Simulation summary

Task: estimate the LDA result for KZrSe2F (space group P21/m).
Answer: calculated maximum gap around the Fermi energy 1.071 eV and calculated energy gap between occupied and unoccupied states 1.071 eV

Task: estimate the SCAN result for Cd6S5Se (space group Cm).
Answer: calculated maximum gap around the Fermi energy 1.345 eV and calculated energy gap between occupied and unoccupied states 1.345 eV

Q: What does HSE06 give for InAl6P4As3 (space group R3m)?
A: The calculated maximum gap around the Fermi energy is 1.854 eV and the calculated energy gap between occupied and unoccupied states is 1.854 eV.

Q: What does HSE06 give for nitrogen at the phosphorus position in chalcopyrite BeSiP2 (1 in 32)?
A: The calculated maximum gap around the Fermi energy is 1.841 eV and the calculated energy gap between occupied and unoccupied states is 1.841 eV.

Q: What does HSE06 give for MgMoO4 (magnesium molybdate) (space group Cmcm)?
A: The calculated maximum gap around the Fermi energy is 5.632 eV and the calculated energy gap between occupied and unoccupied states is 5.632 eV.
In experiments on MgMoO4 (C2/m), the band gap is 4.97 eV (single crystal, optical absorption edge).

Q: What does revPBE0 give for NaC2O2 (space group P21/c)?
A: The calculated maximum gap around the Fermi energy is 4.866 eV and the calculated energy gap between occupied and unoccupied states is 4.866 eV.

Q: What does HISS+SOC give for KTcO3 (space group P21/m)?
A: The calculated maximum gap around the Fermi energy is 3.518 eV and the calculated energy gap between occupied and unoccupied states is 3.518 eV.

Task: estimate the DD-r2SCANH result for a neutral S vacancy in WSSe (space group Pnma) (24-atom cell).
Answer: calculated maximum gap around the Fermi energy 0.982 eV and calculated energy gap between occupied and unoccupied states 0.982 eV
Experiment gives WSSe (P3m1) an optical gap of 1.9 eV (film, 1 layer, 0 K, photoluminescence).